DFT results

## Au2CuIn (P3m1, no. 156)
DFT-PBEsol results
average volume per atom: 17.0 Å³/atom

## Ta2Si (I4/mcm), +3% biaxial strain in the (110) plane
DFT (r2SCAN) results
average volume per atom: 16.7 Å³/atom

## wurtzite ZnO (P63mc), +1% biaxial strain in the (0001) plane
MACE-MPA-0 (machine-learned potential) results
average volume per atom: 12.5 Å³/atom
expt.: unstrained ZnO (P63mc): volume = 11.90 Å³/atom (298 K, diffraction)

## CuPt-ordered InAlP2
PET-OMAD-S (machine-learned potential) results
average volume per atom: 22.8 Å³/atom

## CrB-type yttrium monosilicide
optB88-vdW results
average volume per atom: 21.7 Å³/atom

## sinoite (disilicon dinitride oxide), at 3 GPa
AM05 results
average volume per atom: 11.5 Å³/atom
expt.: Si2N2O (Cmc21) at ambient pressure: volume = 11.81 Å³/atom (diffraction)

## MgCdS2 (P3m1, no. 156), -1.5% [0001] uniaxial strain
DFT-PBEsol results
average volume per atom: 23.5 Å³/atom

## B1 strontium monosulfide
optB88-vdW results
average volume per atom: 27.7 Å³/atom
expt.: volume = 27.27 Å³/atom (diffraction)

## CdZn3S4 (Cm, no. 8)
DFT (LDA) results
average volume per atom: 19.7 Å³/atom

## bcc elemental tantalum, -1% biaxial strain parallel to (001)
DFT (r2SCAN) results
average volume per atom: 17.9 Å³/atom
expt.: unstrained Ta (Im-3m): volume = 18.01 Å³/atom (diffraction)

## body-centered cubic elemental rubidium
PET-MAD-S 1.6 (machine-learned potential) results
average volume per atom: 93.7 Å³/atom
expt.: volume = 88.14 Å³/atom (77 K, diffraction)

## antifluorite dilithium sulfide
DFT (r2SCAN) results
average volume per atom: 15.4 Å³/atom
expt.: volume = 15.62 Å³/atom (diffraction)

## caesium hexachlorogermanate (Fm-3m, no. 225)
PET-MAD-S 1.6+D3(BJ) (machine-learned potential) results
average volume per atom: 29.4 Å³/atom
expt.: volume = 29.56 Å³/atom (diffraction)

## hexagonal dilithium peroxide
PET-OMAD-S (machine-learned potential) results
average volume per atom: 8.0 Å³/atom
expt.: volume = 8.37 Å³/atom (diffraction)

## NbWAlC (P63mc, no. 186)
MACE-MPA-0 (machine-learned potential) results
average volume per atom: 13.8 Å³/atom

## WGeTi (I4mm, no. 107)
DFT (r2SCAN) results
average volume per atom: 15.5 Å³/atom

## D022 vanadium trialuminide, -2.4% [110] uniaxial strain
DFT (r2SCAN) results
average volume per atom: 14.2 Å³/atom

## HfAl2 (I4/mmm, no. 139)
DFT-PBEsol results
average volume per atom: 17.5 Å³/atom

## ZrSiO4 (I41/amd)
rigid-ion Morse (force field) results
average volume per atom: 10.9 Å³/atom
expt.: volume = 10.91 Å³/atom (diffraction)

## rocksalt scandium monoarsenide
DFT (r2SCAN) results
average volume per atom: 20.5 Å³/atom
expt.: volume = 20.39 Å³/atom (diffraction)

## Ir2RhPt (I4/mmm, no. 139)
SevenNet-l3i5 (machine-learned potential) results
average volume per atom: 14.8 Å³/atom

## TaV (Pm-3m)
DFT-PBEsol results
average volume per atom: 15.4 Å³/atom

## LiMg (P4/mmm, no. 123), 1:1 superlattice
RPBE results
average volume per atom: 20.8 Å³/atom

## fluorite-type LaH2 (Fm-3m), +2% biaxial strain in the (001) plane
DFT (r2SCAN) results
average volume per atom: 15.4 Å³/atom
expt.: unstrained LaH2 (Fm-3m): volume = 15.00 Å³/atom (diffraction)

## fluorite cadmium difluoride (Fm-3m, no. 225)
DFT (LDA) results
average volume per atom: 12.5 Å³/atom
expt.: volume = 13.03 Å³/atom (diffraction)

## wurtzite HgS (P63mc)
PET-OMAD-S (machine-learned potential) results
average volume per atom: 25.3 Å³/atom
expt.: HgS (F-43m): volume = 25.05 Å³/atom (diffraction)

## IrCuAl2 (P4/mmm, no. 123)
DFT-PBEsol results
average volume per atom: 13.1 Å³/atom

## face-centered cubic titanium
DFT-PBEsol results
average volume per atom: 16.6 Å³/atom
expt.: Ti (P63/mmc): volume = 17.66 Å³/atom (diffraction)

## rhombohedral elemental antimony
DFT-PBEsol results
average volume per atom: 29.9 Å³/atom
expt.: volume = 30.20 Å³/atom (diffraction)

## Ge5Si (P3m1), +0.75% biaxial strain in the (11-20) plane
GFN1-xTB (tight binding) results
average volume per atom: 24.2 Å³/atom

## fluorite-type strontium difluoride
DFT (r2SCAN) results
average volume per atom: 16.2 Å³/atom
expt.: volume = 15.54 Å³/atom (diffraction)

## InB3N4 (P-43m, no. 215), -0.75% biaxial strain parallel to (001)
DFT-PBE results
average volume per atom: 8.1 Å³/atom